Calculated properties

According to GGA-PBEsol, a 2D sheet of InSbTe3 has a calculated direct band gap of 1.028 eV.
At the PET-OMat-S (machine-learned potential) level, Hf2SiMoN4 in P4mm (remark: without LO-TO splitting) shows a highest Γ-point phonon frequency of 720 cm-1.
At the PET-OMAD-S (machine-learned potential) level, tetragonal TeSe in No. 123 (-1.5% uniaxial strain along [110]) shows a lowest Γ-point phonon frequency excluding acoustic modes (imaginary reported as negative) of 93.03 cm-1.
Measurements on unstrained ZrSiO4 (zircon, tetragonal, I41/amd) find a highest zone-centre phonon of 1008 cm⁻¹ (Raman spectroscopy). At the GGA-PBE level, zircon (ZrSiO4) (-4.5% uniaxial strain along [110]) (remark: without LO-TO splitting) shows a highest Γ-point phonon frequency of 981 cm-1.
According to GGA-PBEsol, α-Bi has an average DOS within approximately ±0.2 eV of the Fermi level of 0.096 states/eV per atom.
Experiment gives CsPbBr3 (orthorhombic, Pnma) a density of 4.87 g/cm³ (300 K). At the GGA-PBE level, tetragonal CsPbBr3 in No. 140 shows a D_calc of 4.586 g cm⁻³, a ⟨d_NN⟩ of 3.176 Å, a unit-cell parameter a of 8.316 Å, a cell parameter along the c axis of 12.14 Å and a shortest interatomic distance involving Pb of 3.028 Å.
At the PW91 level, orthorhombic CuInO2 in No. 33 (remark: doubtful: it includes the strain energy of another functional's geometry) shows a formation energy from the elements of -0.93 eV atom⁻¹.
Measurements on unstrained RuSb2 (Pnnm) find a volume of 21.05 Å³/atom (diffraction). At the GGA-PBEsol level, marcasite-type RuSb2 in Pnnm (+1.5% biaxial strain in the (100) plane) shows a mean atomic volume of 21.4 A^3/atom.
Experiment gives Ni3Fe (Cu3Au type, Pm-3m) a saturation moment per atom of 1.2 μB (0 K, ordered state). According to GGA-PBEsol, hexagonal Ni3Fe in No. 187 has a net magnetic moment μ of 1.10 μB/atom.
According to GGA-PBEsol, trigonal SbBP2 in No. 156 has a lowest Γ-point phonon frequency excluding acoustic modes (imaginary reported as negative) of 69.89 cm-1.
According to GGA-PBEsol, tetragonal La2MnFeO6 in No. 123 (at 5 GPa) (remark: doubtful) has a net magnetic moment μ of 0.59 μB/atom.
According to PET-OMat-S (machine-learned potential), orthorhombic TiVO4 in No. 30 has a mean atomic volume of 10.4 A^3/atom.
At the MACE-MPA-0 (machine-learned potential) level, BaSrHfTiO6 in F-43m (-2.25% biaxial strain in the (001) plane, other dimensions held) shows an energy difference ΔE with respect to the unstrained lattice of 18.53 meV atom⁻¹ and a mean in-plane stress σ_∥ (positive = tensile) of -10.35 GPa.
At the PBE+D3(BJ) level, TaPtS2Se2 in P-3m1 shows a formation energy from the elements of -0.62 eV atom⁻¹.
According to GGA-PBE, trigonal CuZnO2 in No. 156 has a D_calc of 5.571 g cm⁻³, a ⟨d_NN⟩ of 1.974 Å, a unit-cell parameter a of 3.229 Å, a cell parameter along the c axis of 15.94 Å and a ⟨d_NN⟩ (Cu site, 4-fold coordination) of 1.977 Å.
At the PBE+D3(BJ) level, monoclinic Hf2ZrS6 in No. 12 (-4.5% biaxial strain in the (001) plane) shows a unit-cell parameter a of 12.51 Å, a lattice parameter b of 3.453 Å, a cell parameter along the c axis of 8.789 Å, a D_calc of 5.786 g cm⁻³, a ⟨d_NN⟩ of 2.512 Å and a shortest S nearest-neighbour distance of 2.507 Å.
In experiments on unstrained CuInSSe (I-42d), the band gap is 1.25 eV (powder, diffuse reflectance). According to GGA-PBEsol, rhombohedral CuInSSe in No. 160 (+0.5% uniaxial strain along [11-20]) has a calculated band gap E_g of 0.00 eV.
At the GGA-PBE level, monoclinic K4LiGaF8 in No. 12 shows a formation energy from the elements of -2.78 eV atom⁻¹.
According to TPSS, tetragonal Al3Ge2 in No. 127 (remark: doubtful) has an average DOS within approximately ±0.2 eV of the Fermi level of 0.353 states/eV per atom.
At the r²SCAN level, tetragonal Mn2IrPd in No. 123 shows a maximum atom-resolved spin moment of 3.916 μB.
According to r²SCAN, InGaSeTe in Fmmm (+2.25% biaxial strain in the (001) plane, other dimensions held) has an energy difference ΔE with respect to the unstrained lattice of 5.625 meV atom⁻¹ and a mean in-plane stress σ_∥ (positive = tensile) of 1.407 GPa.
At the rSCAN level, a 2D sheet of TiSSe (remark: doubtful) shows a work function of 5.57 eV.
At the GGA-PBEsol level, cubic SrWO3 (on the lattice of BaWO3) shows a B_0 of 177 GPa.
According to MACE-MPA-0+D3(BJ) (machine-learned potential), Sc2SiGeO7 in Cm (remark: without LO-TO splitting) has a highest Γ-point phonon frequency of 1028 cm-1.
At the rigid-ion Morse (force field) level, trigonal Mg2GeO4 in No. 164 (+1.6% uniaxial strain along [11-20]) shows an energy difference ΔE with respect to the unstrained lattice of 0.784 meV atom⁻¹ and a uniaxial stress (+ tensile, − compressive) of 1.361 GPa.
At the PET-OMat-S (machine-learned potential) level, trigonal CuAgB2C2 in No. 164 (remark: doubtful: it relaxed to a cell whose proportions differ from the given one's by over 8%; without LO-TO splitting) shows a highest Γ-point phonon frequency of 1020 cm-1.
According to PET-OMAD-S (machine-learned potential), TaSi2C3 in P3m1 (-1.5% uniaxial strain along [0001]) has a mean atomic volume of 11.5 A^3/atom.
As measured, CsCl (Pm-3m) has a band gap of 8.3 eV. According to GW (G0W0@PBE), rock-salt CsCl in No. 225 has a calculated band gap E_g of 7.48 eV.
Experimentally, NiO (Fm-3m) has a shear modulus of 90.8 GPa (at 298 K, from the elastic constants), a Young's modulus of 220 GPa (298 K, fully dense), a C11 of 271 GPa (298 K, ultrasonic), a C12 of 125 GPa (NaCl-type, 296 K), a C44 of 105 GPa (NaCl-type, 296 K) and a Poisson's ratio of 0.28 (single crystal, 298 K). At the SevenNet-l3i5 (machine-learned potential) level, NiO in Fm-3m (remark: not the ground state) shows a Hill-averaged shear modulus G_H of 82.88 GPa, an isotropic Young's modulus in the Voigt–Reuss–Hill (VRH) scheme of 212.7 GPa, an elastic stiffness constant C11 of 302.0 GPa, an elastic stiffness constant C12 of 93.96 GPa, an elastic stiffness constant C44 of 71.16 GPa and a Poisson's ratio (Voigt–Reuss–Hill average) of 0.283.
At the GGA-PBE level, MoTiTe4 in P-3m1 (on the lattice of HfTiTe4) shows an average DOS within approximately ±0.2 eV of the Fermi level of 0.594 states/eV per atom.
At the r²SCAN level, orthorhombic VMnAl2B2 in No. 38 (+2% biaxial strain in the (001) plane) shows a net magnetic moment μ of 0.24 μB/atom.
According to MACE-MPA-0+D3(BJ) (machine-learned potential), In2AlAs3 in P3m1 (on the lattice of In2AlSb3) (remark: without LO-TO splitting) has a highest Γ-point phonon frequency of 268 cm-1.